Computed values

| Compound | Symmetry | Case | Functional | Result | measured |
|---|---|---|---|---|---|
| In2Sc3N5 | I4/mmm | - | GGA-PBE | formation energy -0.9 eV atom⁻¹ | - |
| Bi2PbS2Te2 | I-4m2 | - | rSCAN | theoretical bandgap 0.0 eV | - |
| Ni10HfCa | P6/mmm | - | vdW-DF2 | mean density of states in a window of roughly ±0.4 eV centred on E_F 1.100 states/eV per atom; near-E_F spin polarization -13.54 %; maximum site-projected spin moment 0.173 μB | - |
| Pt2ThGe2 | P4/nmm | (001) biaxial strain, ε = +2% | PET-OMat-S (machine-learned potential) | atomic volume 20 Å³/atom | - |
| Zr2Mg3O7 | I4/mmm | - | rigid-ion Morse (force field) | lowest optical-branch frequency at the BZ center (negative for an imaginary mode) -194.2 cm^-1 | - |
| copper chromium disulfide | R3m | (0001) biaxial strain, ε = +3% | HSE | theoretical bandgap 1.1 eV | CuCrS2 (R3m): band gap = 0.83 eV (nanostructure, UV-vis-NIR absorption) |
| InLuTe2 | I4/mcm | - | GGA-PBEsol | theoretical density 7.305 g/cm^3; average nearest-neighbor distance 3.061 angstrom; lattice parameter a 8.117 angstrom; lattice constant c 7.521 angstrom; average nearest-neighbor distance at the 14-coordinate In site 3.691 angstrom | - |
| Ti2NbN3 | C2/m | - | revPBE | mean density of states in a window of roughly ±0.4 eV centred on E_F 0.420 states/eV per atom | - |